Calculated properties

Al3GaO6 [Pc], +2% uniaxial strain along [010], other dimensions held
functional: DFT-HSE06
calculated E_gap: 6.12 eV
observed: Al3GaO6 (alloy, R-3c): band gap 7.88 eV (film, XPS energy-loss onset)

VNb2W3 [P4/mmm]
functional: DFT (LDA)
calculated E_gap: 0.00 eV

YScInN3 [P3m1], biaxially strained by -3% in the (0001) plane
functional: DD-RSH-CAM
calculated E_gap: 2.02 eV

PTeSe [C2/m]
functional: DFT-HSE06
remark: doubtful
calculated E_gap: 0.26 eV

Ba2Rh4Ge2AsP [Amm2]
functional: DFT-r2SCAN
calculated E_gap: 0.00 eV

SeS2 (selenium disulfide) [C2]
functional: rVV10
calculated E_gap: 1.26 eV

Ba2SrSb2 [P-3m1]
functional: DFT-HSE06
calculated E_gap: 0.79 eV

fct iron platinum, fixed RuPt cell
functional: r2SCAN+rVV10
calculated E_gap: 0.00 eV